cubic elpasolite CrF6K2Na by DFT-LDA -> computed Eg 1.8 eV
layered LiNiO2 [R-3m] by SCAN -> volume 8 Å³/atom
CuPt-ordered Ga0.5Al0.5As, uniaxial strain ∥ [1-100]: +3% by GFN1-xTB (tight binding) -> strain energy per atom 4.877 meV/atom, σ (uniaxial, tension positive) 2.296 GPa
CdO4Sn3 [P4mm, #99], using the MgSn3O4 cell parameters by LAK (remark: doubtful: the gap is so narrow that the bands may be inverted) -> CBM effective mass 0.82 m_0
Cd2O7Ta2 [Fd-3m, #227] by DFT (PBE) -> volume 13 Å³/atom [lab value: volume = 12.71 Å³/atom (diffraction)]
CrNiO6Pr2 [P21/c, #14] by PBE+U -> lattice parameter along the a axis 5.506 Å, length of lattice vector b 5.629 Å, unit-cell edge length c 9.471 Å, conventional unit cell angle β 125.1 °
GeO4Zr [Cmmm, #65] by TPSS -> computed Eg 1.4 eV
Al3NbPtRu4Ti [Amm2, #38] by DFT (PBEsol) (remark: doubtful) -> mean density of states in a window of roughly ±0.2 eV centred on EF 0.245 states/eV per atom
Sn6MgZnO8, sheet, +2% biaxial strain in its plane by CHGNet 0.3.0 (machine-learned potential) -> strain energy per atom 4.261 meV/atom, average in-plane stress σ2D (+ tensile, − compressive) 0.923 N/m
Si8TaTi3 [Cm, #8], uniaxial strain ∥ [010]: +1.2% by DFT (PBEsol) -> lattice parameter along the a axis 7.005 Å, length of lattice vector b 7.241 Å, unit-cell edge length c 6.924 Å, ρ_calc 5.368 g/cc, mean NN distance 2.498 Å, minimum first-shell coordination distance d_min of Ta 2.598 Å
GaIn2PSb2 [Imm2, #44] by DFT-LDA (remark: doubtful) -> Debye temperature from elastic wave velocities 242.3 K
Si5Sn [P3m1, #156], using the GeSi5 cell parameters by GFN1-xTB (tight binding) -> elastic stiffness coefficient c44 25.68 GPa
rhombohedral BaO3Ti, under uniaxial strain of +3% in the [0001] direction, other dimensions fixed by PW91 -> CBM effective mass 1.31 m_0 [lab value: unstrained BaO3Ti (phase not stated): electron mass = 10 m_e (smallest effective mass, slightly oxygen-deficient)]
Mo2O8Zr, 2D sheet, under an in-plane biaxial strain of +2% by DFT (PBE) -> electron affinity χ 5.5 eV
B2 CuSc by DFT (PBE) -> K0 88 GPa
ordered Sn0.25Ge0.75Se [Pm, #6], [010], [001] shear strain component = +1.12% by rev-vdW-DF2 -> CBM effective mass 0.23 m_0